Computed values

ZrCo3B (Pm-3m) by HISS (remark: without LO-TO splitting) -> top optical phonon 686 cm⁻¹
Ca-Mg-In compound CaMgIn (I4/mmm) by DFT (PBEsol) (remark: without LO-TO splitting) -> top optical phonon 239 cm⁻¹
cupric oxide (R3m) by DFT (r2SCAN) (remark: without LO-TO splitting) -> top optical phonon 441 cm⁻¹ [expt.: CuO (monoclinic (tenorite), C2/c): highest zone-centre phonon 625 cm⁻¹ (powder, 300 K, Raman spectroscopy)]
LuBiO4 (lutetium bismuth oxide) (P2/c) by MACE-MPA-0 (machine-learned potential) -> bulk modulus 88 GPa
NaLiSeO4 (I-4) by DFT (PBEsol) -> theoretical smallest direct gap 4.309 eV
Hf2ZrAg (P4/mmm) by hybrid DFT (HSE06) -> density of states within about 0.2 eV of the Fermi level 0.637 states/eV per atom, mean Fermi velocity 3.203 10⁵ m/s
BiInO3 (Cm) by hybrid DFT (HSE06) -> density 7.524 g/cm³, mean distance to the nearest neighbour 2.087 Å, lattice constant a 5.702 Å, lattice constant b 5.602 Å, lattice constant c 5.161 Å, β of the conventional cell 95.47 °
CoPtSi4 (cobalt platinum silicide) (P4/mmm), at 12 GPa by DFT (r2SCAN) -> resistivity at 300 K 14 μΩ cm